DFT results

1. wurtzite Si<sub>0.5</sub>Ge<sub>0.5</sub>: GGA-PBEsol lowest optical phonon at the zone centre (negative if imaginary) 68.30 cm⁻¹
2. monoclinic AuScO<sub>3</sub> (#15): GGA-PBE mean distance from the Sc site to its 4 nearest neighbours 2.106 Å
3. SbNi3F12 (Im-3m): PBE+U magnetic moment 0.31 μB per atom
4. orthorhombic NbWCAs (#51): SCAN calculated band gap 0.00 eV
5. monoclinic ordered Hf<sub>0.5</sub>Ti<sub>0.5</sub>NbN<sub>2</sub> (#10), under biaxial strain of +0.75% in the (001) plane: GGA-PBE volume 10.8 Å³ per atom
6. Cu2MgSiO4 (P-3m1): SevenNet-l3i5 (machine-learned potential) volume 10.9 Å³ per atom
7. cubic BaSnO3 (Pm-3m), started as Pmmm: MACE-MPA-0+D3(BJ) (machine-learned potential) bulk modulus 140 GPa; vs measured: bulk modulus = 176 GPa (cubic perovskite, powder, 300 K, high-pressure synchrotron x-ray diffraction)
8. tetragonal LaNi<sub>2</sub>As<sub>2</sub> (#139): rev-vdW-DF2 formation energy -0.85 eV per atom
9. trigonal ordered Ge<sub>0.75</sub>Si<sub>0.25</sub> (#156), uniaxial strain ε = -1.5% along [0001]: rSCAN calculated band gap 0.21 eV
10. hexagonal Ag<sub>2</sub>In (#194): PET-OMat-S (machine-learned potential) volume 19.8 Å³ per atom
11. tetragonal KBiZr<sub>2</sub>O<sub>6</sub> (#123): GGA-PBEsol lattice constant a 4.097 Å, lattice constant c 8.236 Å, density 6.324 g/cm³, mean distance to the nearest neighbour 2.212 Å
12. Zn5S4Se (R3m): r²SCAN (remark: doubtful: it includes the strain energy of another functional's geometry) formation energy -0.95 eV per atom
13. monoclinic HfGePbO<sub>6</sub> (#3): GGA-PBEsol density 4.675 g/cm³, mean distance to the nearest neighbour 1.836 Å, lattice constant a 5.830 Å, lattice constant b 6.474 Å, lattice constant c 5.925 Å, β of the conventional cell 118.3 °
14. Hf2NbN3 (Cmcm): LDA calculated band gap 0.00 eV
15. monoclinic Fe<sub>2</sub>CoPdNi<sub>4</sub> (#12), uniaxial strain ε = -1.5% along [010]: MACE-MPA-0 (machine-learned potential) volume 11.8 Å³ per atom
16. tetragonal TiMoN<sub>2</sub> (#123): revTPSS density of states within about 0.2 eV of the Fermi level 0.594 states/eV per atom, mean Fermi velocity 5.355 10⁵ m/s
17. Ge3Sn3N8 (R3): PET-OMAD-S (machine-learned potential) elastic constant C44 50.01 GPa, Poisson's ratio (Hill average) 0.321, Vickers hardness (empirical estimate) 7.833 GPa, longitudinal speed of sound in a polycrystal 5.627 km/s, transverse speed of sound in a polycrystal 2.887 km/s, elastic Debye temperature 408.6 K
18. rhombohedral BaTiO<sub>3</sub> (#160), under uniaxial strain of +3% in the [0001] direction, other dimensions fixed: rigid-ion Morse (force field) (remark: doubtful) energy relative to the unstrained cell 11.46 meV/atom, uniaxial stress, positive in tension 9.333 GPa
19. tetragonal ordered Ba<sub>0.5</sub>Ca<sub>0.5</sub>NbO<sub>3</sub> (#123): MACE-MPA-0 (machine-learned potential) volume 13.7 Å³ per atom
20. tetragonal Re<sub>2</sub>Al (#139): GGA-PBE density of states within about 0.2 eV of the Fermi level 0.450 states/eV per atom, mean Fermi velocity 4.885 10⁵ m/s
21. orthorhombic BaNiOSe (#63): GGA-PBE density 5.939 g/cm³, mean distance to the nearest neighbour 2.279 Å, lattice constant a 4.094 Å, lattice constant b 12.80 Å, lattice constant c 6.211 Å, mean distance from the Ni site to its 2 nearest neighbours 1.939 Å
22. rock-salt CdS: GGA-PBE formation energy -0.53 eV per atom; vs measured: CdS (ZnS type): formation enthalpy = -162 kJ/mol, or -0.84 eV/atom
23. ZrCl, 2D slab, under an in-plane biaxial strain of -0.8%: GGA-PBEsol lowest optical phonon at the zone centre (negative if imaginary) 73.73 cm⁻¹
24. monoclinic MgGeO<sub>3</sub> (#12): GGA-PBEsol shortest distance from Mg to another atom 1.916 Å
25. tetragonal In<sub>2</sub>AlPAs<sub>2</sub> (#119): GGA-PBE bulk modulus 58 GPa
26. cubic Cs<sub>2</sub>SeBr<sub>6</sub> (#225), under biaxial strain of -0.5% in the (001) plane: GGA-PBEsol lowest optical phonon at the zone centre (negative if imaginary) 37.27 cm⁻¹, mean electronic relative permittivity 4.542, long-wavelength refractive index (mean over directions) 2.131, birefringence (extraordinary less ordinary index) -0.004
27. WVS2Se2 (P3m1): PBE+D3(BJ) formation energy -0.80 eV per atom
28. trigonal In<sub>5</sub>GaTe<sub>2</sub>Se<sub>4</sub> (#156), under biaxial strain of +1.2% in the (0001) plane: PBE+D3(BJ) lattice constant a 4.143 Å, lattice constant c 24.78 Å, density 5.477 g/cm³, mean distance to the nearest neighbour 2.707 Å, shortest distance from Ga to its first shell of neighbours 2.596 Å, longest distance from Ga to its first shell of neighbours 2.638 Å
29. InSc2AlO6 (R3), +1.5% biaxial strain in the (0001) plane: LDA strain normal to the (0001) plane -1.345 %
30. Sr2SnPbO6 (P4/mmm): GGA-PBEsol density of states at the Fermi level 0.060 states/eV per atom
31. ScAlO<sub>3</sub> perovskite (#62), +1.5% (010) biaxial strain, out-of-plane dimension fixed: PET-OMat-S (machine-learned potential) energy relative to the unstrained cell 6.767 meV/atom, mean in-plane stress, positive in tension 7.253 GPa
32. Sc2InGaO6 (R3): GGA-PBE volume 11.8 Å³ per atom